Computed values

At the DFT-r2SCAN level, AgCaPO4 (I-4, tetragonal) shows an average volume per atom of 16.5 Å³/atom.

According to PET-OMat-S+D3(BJ) (machine-learned potential), Sc2O2S (scandium oxysulphide) (P-3m1, trigonal) has an average volume per atom of 13.4 Å³/atom. As measured, Sc2O2S (P63/mmc) has a volume of 13.43 Å³/atom (diffraction).

At the DFT (LDA) level, Sn (elemental tin) (C2/m, monoclinic) shows an average volume per atom of 34.3 Å³/atom. In the lab, Sn (I41/amd) shows a volume of 27.06 Å³/atom (298 K, diffraction).

According to mBEEF, CsRbSi2H4 (P1) has an average volume per atom of 27.3 Å³/atom.

At the HISS level, Rh3PtGa2 (P2/m) shows an average volume per atom of 13.7 Å³/atom.

At the DFT-r2SCAN level, TlLa2Te (Cmcm, orthorhombic) shows an average volume per atom of 33.8 Å³/atom.

At the DFT-HSE06 level, AlIn2Zr (I4/mmm, tetragonal) shows an average volume per atom of 20.6 Å³/atom.

According to DFT-HSE06, AlIn2PAs2 (Cm, monoclinic) has an average volume per atom of 25.5 Å³/atom.

At the Stillinger-Weber (force field) level, Cd5S3Se2 (I-4m2, tetragonal) (ε_[001] = +2%, uniaxial) shows an average volume per atom of 26.2 Å³/atom.

According to DFT-PBEsol, WP2 (tungsten diphosphide) (C2/m, monoclinic) has an average volume per atom of 14.4 Å³/atom. In experiments on it, the volume is 14.60 Å³/atom (diffraction).

At the DFT-r2SCAN level, MnIr3Al2 (P-3m1) shows an average volume per atom of 13.6 Å³/atom.

According to DFT-HSE06, Y5ScWO12 (P1) has an average volume per atom of 13.1 Å³/atom.